| Crystal | Space group | Case | Functional | Remark | Result | measured |
|---|---|---|---|---|---|---|
| ZrNb2MoS8 | P3m1 | - | r²SCAN+D3(BJ) | - | lattice constant a 3.346 Å; lattice constant c 24.47 Å; density 4.404 g/cm³; mean distance to the nearest neighbour 2.478 Å | - |
| C4H16B5NO11 | P1 | -0.75% biaxial strain in the (001) plane | PBEsol+D3 | - | mean electron effective mass 0.72 m_e | - |
| Ag2HfTeO6 | R3 | - | MGGAC | doubtful | hole mass (harmonic mean over directions) 2.557 m_e | - |
| Zn2SSe | R3m | 3 GPa | PBEsol | - | hole mass (harmonic mean over directions) 0.287 m_e | - |
| Ir8Si | I4/mmm | - | PBEsol+SOC | - | density of states within about 0.2 eV of the Fermi level 1.048 states/eV per atom | - |
| MnFe5Ga4 | P4/mmm | - | PBEsol+DMFT | - | largest lasting moment of a d shell in the paramagnet 2.222 μB; largest instantaneous moment of a d shell 2.769 μB | - |
| VW7 | P4/mmm | - | HSE06 | - | formation energy -0.06 eV/atom | - |
| cadmium telluride (CdTe) | I4/mmm | - | r²SCAN+rVV10 | - | density of states within about 0.2 eV of the Fermi level 0.238 states/eV per atom; mean Fermi velocity 4.439 10⁵ m/s | - |
| MnReB8 | P2/m | - | PBEsol | - | density of states within about 0.2 eV of the Fermi level 0.235 states/eV per atom; spin polarisation near the Fermi level -12.43 %; shear modulus (Hill average) 228.5 GPa; Young's modulus (Hill average) 543.2 GPa; largest spin moment on one atom 0.540 μB; Poisson's ratio (Hill average) 0.189 | - |
| Cd3ZnS2Te2 | R3m | ε_biax = +0.5% in the (0001) plane | optB88-vdW | - | volume 29.7 Å³/atom | - |
| silver ferrite (AgFeO2) | P63/mmc | moments aligned ↑↑↓↓ | PBEsol | - | mean distance to the nearest neighbour 1.967 Å | - |
| Sr2CoB2O6 | C2/m | ε_biax = -1.5% in the (001) plane | HSE06 | - | calculated band gap 4.56 eV | unstrained Sr2CoB2O6 (C2/m): band gap = 3.5 eV (powder, UV-vis diffuse reflectance) |
| Mo4Rh8Co3Ni | Cm | ε_biax = +2% in the (010) plane | vdW-DF-C09 | - | density of states within about 0.4 eV of the Fermi level 0.875 states/eV per atom | - |
| HfPd2In | P4/mmm | -1.5% uniaxial strain along [100] | PET-OMat-S (machine-learned potential) | - | energy relative to the unstrained cell 0.746 meV/atom; uniaxial stress, positive in tension -0.897 GPa | - |
| BaIrGeO6 | P312 | - | N12 | - | formation energy -1.53 eV/atom | - |
| YScCSe | P63mc | - | HSE06 | without LO-TO splitting | highest zone-center phonon frequency 577 cm-1 | - |
| Mo3Co4Ni5 | P4/mmm | - | PBEsol | - | volume 11.4 Å³/atom | - |
| Mn5Fe2Pd7 | P4/mmm | - | r2SCAN | not the ground state | density of states within about 0.4 eV of the Fermi level 0.523 states/eV per atom; spin polarisation near the Fermi level -52.48 %; largest spin moment on one atom 4.248 μB | - |
| V3Se4Te2 | P3m1 | - | optB88-vdW | - | calculated band gap 0.00 eV | - |
| NbMo2Pt2Ge6 | Cm | - | PET-OMat-S (machine-learned potential) | - | lowest optical phonon at the zone centre (negative if imaginary) 44.45 cm⁻¹ | - |
| 1T-titanium diselenide | - | P = 4 GPa, initial structure 1T (octahedral) | r²SCAN+rVV10 | - | density of states within about 0.2 eV of the Fermi level 0.261 states/eV per atom; mean Fermi velocity 3.920 10⁵ m/s | - |
| IrCoRhAl4 | Amm2 | ε_biax = -2% in the (001) plane | optB86b-vdW | - | density of states within about 0.2 eV of the Fermi level 0.397 states/eV per atom | - |
| Ti3Co5Al2 | P4/mmm | ε_biax = +1.2% in the (001) plane | PBEsol | - | density of states within about 0.2 eV of the Fermi level 0.785 states/eV per atom; spin polarisation near the Fermi level 19.14 %; largest spin moment on one atom 0.863 μB; magnetocrystalline anisotropy (positive for an easy axis) -0.001 meV/atom; magnetocrystalline anisotropy per volume (positive for an easy axis) -0.018 MJ/m³; orbital moment of the most magnetic element 0.016 μB | - |
| PbSnS3 | P4/mbm | - | r2SCAN | - | density 5.880 g/cm³; mean distance to the nearest neighbour 2.643 Å; lattice constant a 6.744 Å; lattice constant c 5.242 Å; mean distance from the S site to its 2 nearest neighbours 2.543 Å | PbSnS3 (orthorhombic, Pnma): density = 5.96 g/cm³ |